Calculated properties

B1 tantalum monocarbide by PBE → volume 11 Å³/atom; vs experimental value: volume 11.04 Å³/atom (diffraction)